When Sb₄O₅Br₂ (space group P2₁/c, monoclinic) is calculated with r²SCAN+rVV10 (remark: has imaginary modes; without LO-TO splitting), the top optical phonon is 837 cm-1. We ran r2SCAN meta-GGA on Mg₃CrN₃ (space group Cmcm, orthorhombic) (remark: has imaginary modes; without LO-TO splitting) and found that its top optical phonon is 846 cm-1. We ran r²SCAN+U on Zn₂VO₄ (space group C2/m, monoclinic) (remark: without LO-TO splitting) and found that its top optical phonon is 727 cm-1. When BiFeO₄ (space group I4₁md, tetragonal) is calculated with r²SCAN+U (remark: without LO-TO splitting), the top optical phonon is 683 cm-1. We ran r2SCAN meta-GGA on Tb₂O₂S (space group P3̄m1, trigonal) (remark: without LO-TO splitting) and found that its top optical phonon is 468 cm-1. We ran r2SCAN meta-GGA on BaCeO3 (space group Imma) (remark: without LO-TO splitting) and found that its top optical phonon is 677 cm-1. When zinc-blende InP (space group F-43m) is calculated with r²SCAN+rVV10 (remark: without LO-TO splitting), the top optical phonon is 300 cm-1. In experiments on InP (F-43m), the highest zone-centre phonon is 302 cm⁻¹ (zinc blende, confocal micro-Raman). When Zr₅Ge₄ (space group P4₁2₁2, tetragonal) is calculated with r2SCAN meta-GGA (remark: without LO-TO splitting), the top optical phonon is 278 cm-1. We ran r2SCAN meta-GGA on GaAl₇O₁₂ (space group R3̄, rhombohedral) (remark: without LO-TO splitting) and found that its top optical phonon is 802 cm-1. When FeAsO₄ (space group Imma, orthorhombic) is calculated with r²SCAN+U (remark: without LO-TO splitting), the top optical phonon is 937 cm-1. We ran r²SCAN+rVV10 on GeAs₄Te₇ (space group P3̄m1, trigonal) (remark: has imaginary modes; without LO-TO splitting) and found that its top optical phonon is 203 cm-1. We ran r2SCAN meta-GGA on Y₂AgCuO₄ (space group P6̄m2, hexagonal) (remark: without LO-TO splitting) and found that its top optical phonon is 708 cm-1. We ran r²SCAN+U on ZnNiF₄ (space group P1̄, triclinic) (remark: without LO-TO splitting) and found that its top optical phonon is 559 cm-1. We ran r²SCAN+rVV10 on PdPt₃S₈ (space group R3̄m, rhombohedral) (remark: without LO-TO splitting) and found that its top optical phonon is 354 cm-1. We ran r²SCAN+rVV10 on NH4AsO2 (space group P21/c) (remark: without LO-TO splitting) and found that its top optical phonon is 3224 cm-1. We ran r²SCAN+rVV10 on CsEr₆CI₁₂ (space group R3̄, rhombohedral) (remark: without LO-TO splitting) and found that its top optical phonon is 292 cm-1. We ran r2SCAN meta-GGA on Pb₄Zr₃TiO₁₂ (space group Cm, monoclinic) (remark: without LO-TO splitting) and found that its top optical phonon is 779 cm-1. When InSbS2 (space group R-3m) is calculated with r²SCAN+rVV10 (remark: has imaginary modes; without LO-TO splitting), the top optical phonon is 334 cm-1. When Ba₂TeSe₅ (space group Cm, monoclinic) is calculated with r²SCAN+rVV10 (remark: without LO-TO splitting), the top optical phonon is 225 cm-1. When L12 TaIr₃ (space group Pm3̄m, cubic) is calculated with r2SCAN meta-GGA (remark: without LO-TO splitting), the top optical phonon is 178 cm-1. We ran r2SCAN meta-GGA on K₂IrCl₅·H₂O (space group Pnma, orthorhombic) (remark: without LO-TO splitting) and found that its top optical phonon is 3434 cm-1. We ran r2SCAN meta-GGA on Sr₂BiScO₆ (space group R3̄, rhombohedral) (remark: has imaginary modes; without LO-TO splitting) and found that its top optical phonon is 714 cm-1. We ran r2SCAN meta-GGA on Ba3ZnRu2O9 (space group P-3m1) (remark: without LO-TO splitting) and found that its top optical phonon is 729 cm-1. We ran r2SCAN meta-GGA on CaCo₂P₂ (space group I4/mmm, tetragonal) (remark: without LO-TO splitting) and found that its top optical phonon is 369 cm-1.